Simulation summary

Task: estimate the GLLB-SC result for MgSb2O6 (P42/mnm).
Answer: calculated band gap 3.07 eV
When it is measured, the band gap is 4.05 eV (powder, UV-vis diffuse reflectance).

Q: What does LDA give for NiCl₂ (P3̄m1) (at p = 3 GPa)?
A: The highest spin magnetic moment among all atomic sites is 1.403 μ_B.
Measurements on NiCl2 (CdCl2 type, R-3m) at ambient pressure find an ordered moment of 2.11 μB (for Ni).

Q: What does PBEsol give for KLiSe₂ (P6₃/mmc)?
A: The heat of formation is -0.78 eV/atom.

Task: estimate the r²SCAN result for Sn5CdO6 (Cm).
Answer: electron effective mass m* 0.29 mₑ

Q: What does MACE-MPA-0 (machine-learned potential) give for Li₂PdO₂ (Immm) (under uniaxial strain of -2.25% in the [010] direction, other dimensions fixed)?
A: The strain energy per atom is 2.482 meV atom⁻¹ and the applied uniaxial stress (σ > 0 for tension) is -3.346 GPa.

Task: estimate the PBE result for ZnVO₂S (P4/mmm).
Answer: heat of formation -1.34 eV/atom

Task: estimate the PBEsol result for TiS (P63/mmc).
Answer: a-axis lattice constant 3.207 Å, length of lattice vector c 6.412 Å, theoretical density 4.648 g/cm3 and mean nearest-neighbour (NN) spacing 2.449 Å
In the lab, TiS (P63/mmc) shows a = 3.3, c = 6.44 Å (diffraction) and a density of 4.46 g/cm³ (hexagonal, theoretical density).

Q: What does PBEsol give for ScN (P6₃/mmc)?
A: The theoretical density is 4.236 g/cm3, the mean nearest-neighbour (NN) spacing is 2.264 Å, the a-axis lattice constant is 3.123 Å, the length of lattice vector c is 5.474 Å and the closest interatomic contact involving scandium is 2.264 Å.
When ScN (B1, Fm-3m) is measured, the density is 4.21 g/cm³.